With DFT (PBEsol), we obtain for InScYN3 (I4mm, #107) (remark: doubtful) a CBM effective mass of 0.28 m0. When ZrTe2 (P-3m1) is measured, the formation enthalpy is -294.1 kJ/mol (powder, 298.15 K, fluorine combustion calorimetry). Calculations on ZrTe2 (zirconium ditelluride) (P63/mmc, #194) with rVV10 yield an E_form of -0.73 eV per atom. Calculations on tetragonal titanium dihydride ((001)-plane biaxial strain: +1.6%) with rSCAN yield a density of states within about 0.2 eV of the Fermi energy of 0.269 states/eV per atom and an avg. Fermi velocity vF of 3.259 10⁵ m/s. Calculations on a sheet of BN (+1.2% uniaxial strain along a shortest lattice vector) with DFT (PBEsol) yield a calculated lowest direct bandgap of 4.585 eV. Calculations on GaIn2N3 (P-3m1, #164) ((10-10)-plane biaxial strain: +0.75%) with r2SCAN meta-GGA yield a calculated Eg of 1.09 eV. Calculations on Mn2BaF7 (C2/c, #15) with PBE+U yield a calculated band gap on the k-point mesh, which may exceed the true gap (0 if below 0.1 eV) of 0.21 eV. Calculations on SnHfO4 (Pnc2) with DFT (PBEsol) yield a calculated lowest direct bandgap of 2.995 eV. With rigid-ion Morse (force field), we obtain for GeSiO4 (C2, #5) ((001)-plane biaxial strain: -1.2%) a V/N of 17.1 Å³/atom. Calculations on Ga4TeSe2S (P3m1, #156) (P3m1 ordering, 12% unlike pairs) with PBE+D3(BJ) yield a relative energy taking the P3m1 atomic ordering with 25% unlike-species pairs as zero of 0.084 meV/atom. With DFT (PBEsol), we obtain for AlIn4Y3N8 (C222, #21) a maximum first-shell Al–neighbour separation r_max of 2.236 angstrom. With WC, we obtain for Ru4NbTaTi2 (P4/mmm, #123) a calculated Eg of 0.00 eV. With PET-OMat-S (machine-learned potential), we obtain for NiPt2Pd (Pmmm, #47) a V/N of 14.4 Å³/atom. With DFT (PBE), we obtain for Co4Ni4Si3Ge (Pm) (+1% uniaxial strain along [010]) a density of states within about 0.4 eV of the Fermi energy of 0.774 states/eV per atom, an E_strain of 0.800 meV/atom and a tension-positive uniaxial stress of 2.244 GPa. Calculations on Pb2KTlI6 (P4/mmm, #123) (using the CsKPb2I6 cell parameters) with MACE-MPA-0 (machine-learned potential) yield a lowest Γ-point phonon frequency excluding acoustic modes (imaginary reported as negative) of -39.85 cm-1. Calculations on H2HgGeO4 (Pmc21, #26) with r2SCAN meta-GGA yield a calculated density of 7.178 g/cm3, an average nearest-neighbor distance of 1.422 angstrom, an a of 3.020 angstrom, a length of lattice vector b of 4.845 angstrom, a unit cell dimension c of 10.72 angstrom and a mean distance d_avg of the 6 nearest atoms from the Ge site of 1.935 angstrom. In the lab, MoO3 (Pnma) shows a volume of 12.69 Å³/atom (diffraction). With r2SCAN+SOC, we obtain for cubic molybdic oxide a V/N of 13.6 Å³/atom.